Calculated properties

Cu8ScGa7O16 (010) in C2/m / DFT (r2SCAN) / surface energy σ 1.0 J/m²
Cu2SeBr in I-42d / HSE06+D3 / net magnetic moment μ 0.2 μ_B/atom
ordered In0.875Ga0.125As in F-43m / r²SCAN+rVV10 / volume per atom 27 Å³/atom
InPF6 in R-3m / DFT (r2SCAN) / shear modulus 6 GPa / Young's modulus 17 GPa
Sn6SiO8 in P6_3mc / DFT (r2SCAN) / volume per atom 18 Å³/atom [expt.: volume = 18.77 Å³/atom (diffraction)]
V3N2 in P6_3/mmc / DFT (r2SCAN) / volume per atom 10 Å³/atom
NaEu2Zn in P4/mmm / r²SCAN+rVV10 / shear modulus 12 GPa / Young's modulus 30 GPa
AgRu(SO4)2 in C2/m / DFT (r2SCAN) / formation energy -1.2 eV atom⁻¹
ordered Hf0.25Zr0.75C in Pm-3m, dilute Ta impurity / DFT (r2SCAN) / dissolution energy of tantalum -1.82 eV / heat of solution of tantalum at its solubility limit -0.09 eV / relaxation volume of the Ta solute -4.7 Å3
La2Mn6Rh7RuO24 in R-3 / hybrid DFT (HSE06) (remark: the magnetic order is undecided) / net magnetic moment μ 0.0 μ_B/atom
MnGa2 in P4/mmm / r²SCAN+rVV10 / maximum local magnetic moment 2.47 μ_B / saturation magnetisation μ_0M_s 0.00 T / magnitude of the spin polarisation P at the Fermi energy 0.00 % / energy change from FM to the most stable non-FM ordering -29 meV per magnetic atom
SrSm2FeSe5 (112) in I4/mcm / RPBE / RPBE adsorption energy of O -0.37 eV / E_ads of CO (RPBE) -0.59 eV / relative adsorption energy Ead(O) − Ead(CO) at the RPBE level 0.22 eV
Ca16N8BrF7 in P-1 / DFT (r2SCAN) / Debye average elastic wave velocity (vm) 4.03 km/s / maximum sound velocity over all directions 7.11 km/s / min. single-crystal sound speed (all directions) 2.99 km/s / longitudinal acoustic impedance of the polycrystalline aggregate 19.8 MRayl / minimum lattice thermal conductivity at 300 K (Cahill model) 1.03 W/m·K
DyHf4N6 in C2/m / DFT (r2SCAN) / shear modulus 143 GPa / Young's modulus 350 GPa
MgTeO4 (010) in P2/c / DFT (r2SCAN) / H adsorption energy at an anion site -0.31 eV
Li7W5O16 in P1 / r²SCAN+U+rVV10 / shear modulus 57 GPa / Young's modulus 143 GPa
α-Zr2O(PO4)2 / DFT (r2SCAN) / self-trapped electron level depth 1.55 eV / self-trapping energy of the electron polaron 0.58 eV / Zr-centered electron polaron level depth 1.55 eV
Ti4CO in Imma / DFT (r2SCAN) / bulk modulus B0 169 GPa
tungstenite (WS2) in P6_3/mmc / r²SCAN+D4 / bulk modulus B0 58 GPa [expt.: bulk modulus = 61 GPa]
Sc4TiN5 in Immm / DFT-PBEsol / crystallographic density Dx 4.63 g/cm³ / formation energy ΔEcp relative to the most competing phases 9 meV atom⁻¹ / density of states at the Fermi level 0.17 per eV per atom
ZrCuSi in Pnma, (210) surface / RPBE / E_ads of OH (RPBE) -1.14 eV / E_ads of CO (RPBE) -1.00 eV / E_ads(OH) − E_ads(CO) (RPBE) -0.14 eV
LiCu8Al27As18Se18 in P-4m2 / r²SCANh / net magnetic moment μ 0.0 μ_B/atom
KNaSiF6 in Pnma / GW (G0W0@r²SCAN) / computed band-gap energy 12.9 eV
Ni2Co3O8 in Imm2 / DFT (r2SCAN) / formation energy -1.2 eV atom⁻¹
ZnCr2O4 in Fd-3m, (100) surface / DFT (r2SCAN) / non-dissociative NH3 adsorption energy with the r2SCAN functional -1.45 eV
CaLu2ZrN4 in Fmm2 / DFT (r2SCAN) / shear modulus 110 GPa / Young's modulus 268 GPa
BaAgO2 in Cmcm / DFT (r2SCAN) / net magnetic moment μ 0.0 μ_B/atom
Ti4Fe2As3 in Amm2 / DFT (r2SCAN) / computed band-gap energy 0.0 eV
YTa3N6 in P2_1/m / r²SCAN+rVV10 / elongation of the Wulff polyhedron 1 / flatness of the crystal's equilibrium form 1.27 / surface area fraction of the dominant form on the equilibrium crystal shape 29 % / mean specific surface energy of the Wulff polyhedron 1.728 J/m² / formation energy E_f of 5 nm NPs -1.290 eV atom⁻¹ / Wulff shape sphericity Ψ 0.90
SiTeS in P2_1/c / r²SCAN+rVV10 / volume per atom 29 Å³/atom
Pt3Te2 in Cmcm / DFT (r2SCAN) / formation energy -0.1 eV atom⁻¹
BaLa5Se8 in I-4 / r²SCAN+rVV10 / shear modulus 30 GPa / Young's modulus 79 GPa